Simulation summary

Rb3MoO5H (C2)
functional: r2SCAN
ΔHf: -1.99 eV atom⁻¹

AlCsTe2 (C2/c)
functional: r2SCAN+rVV10
ΔHf: -1.00 eV atom⁻¹

ilmenite sodium antimonate
functional: r2SCAN
ΔHf: -1.79 eV atom⁻¹

PtNdSb (P6_3/mmc)
functional: r2SCAN
ΔHf: -1.25 eV atom⁻¹

LuCu2 (I4/mmm)
functional: r2SCAN
ΔHf: -0.20 eV atom⁻¹

ZrCl4 (Pca21)
functional: r2SCAN+rVV10
ΔHf: -2.16 eV atom⁻¹
measured: ZrCl4 (P2/c): formation enthalpy = -980.52 kJ/mol (polycrystal, 298.15 K, chlorination calorimetry)

Rh3Ga2Ge5 (I4/mmm)
functional: r2SCAN
ΔHf: -0.40 eV atom⁻¹

SrCs2H4 (I4/mmm)
functional: r2SCAN
ΔHf: -0.42 eV atom⁻¹

Cu4Lu2La (Immm)
functional: r2SCAN
ΔHf: -0.21 eV atom⁻¹

LiHf2 (P-3m1)
functional: r2SCAN+rVV10
ΔHf: 0.04 eV atom⁻¹

Pd5Ba (P6/mmm)
functional: PBEsol
ΔHf: -0.32 eV atom⁻¹

ZnTlCl3 (Pnma)
functional: r2SCAN+rVV10
ΔHf: -1.34 eV atom⁻¹

Au3P2 (P6/mmm)
functional: r2SCAN
ΔHf: 0.28 eV atom⁻¹

lithium hydroxide (P4/nmm)
functional: r2SCAN
ΔHf: -1.64 eV atom⁻¹
measured: formation enthalpy = -487.2 kJ/mol (tetragonal, 298 K)

In5CuSe8 (P-42m)
functional: r2SCAN+rVV10
ΔHf: -0.63 eV atom⁻¹

bismuth sulfide chloride (P2_1/m)
functional: r2SCAN+rVV10
ΔHf: -0.82 eV atom⁻¹
measured: BiSCl (Pnma): formation enthalpy = -208 kJ/mol (give or take 0.023, at 298 K, from decomposition pressures)

Y2PoO2 (C2/c)
functional: HSE06
ΔHf: -3.05 eV atom⁻¹

KRh2Sb2 (I4/mmm)
functional: r2SCAN+rVV10
ΔHf: -0.53 eV atom⁻¹

Hf2S (P63/mmc)
functional: r2SCAN
ΔHf: -1.05 eV atom⁻¹

AuYGe (P6_3mc)
functional: PBE
ΔHf: -0.85 eV atom⁻¹

KCd2IO6 (R3)
functional: r2SCAN
ΔHf: -1.05 eV atom⁻¹

NaTaB2O6 (R-3)
functional: r2SCAN
ΔHf: -2.74 eV atom⁻¹

BiBaO2I (P4/nmm)
functional: r2SCAN+rVV10
ΔHf: -1.88 eV atom⁻¹

La (P6/mmm)
functional: PBE
ΔHf: 0.03 eV atom⁻¹

TaZrTe4 (C2/m)
functional: r2SCAN+rVV10
ΔHf: -0.70 eV atom⁻¹

bromide of Millon's base (Hg2NBr)
functional: r2SCAN+rVV10
ΔHf: 0.13 eV atom⁻¹
measured: Hg2NBr (phase not stated): formation enthalpy = 15 kcal/mol

Sn2Cu2Ni2K (R-3m)
functional: r2SCAN
ΔHf: -0.07 eV atom⁻¹

ScVSi (P4/nmm)
functional: r2SCAN
ΔHf: -0.69 eV atom⁻¹

thorium nitride iodide (P4/nmm)
functional: r2SCAN+rVV10
ΔHf: -2.06 eV atom⁻¹

LuFe2SiC (Cmcm)
functional: r2SCAN
ΔHf: -0.45 eV atom⁻¹

MoTeO6 (R-3)
functional: r2SCAN+U
ΔHf: -1.42 eV atom⁻¹

barium magnesium niobate (P-3m1)
functional: r2SCAN
ΔHf: -3.21 eV atom⁻¹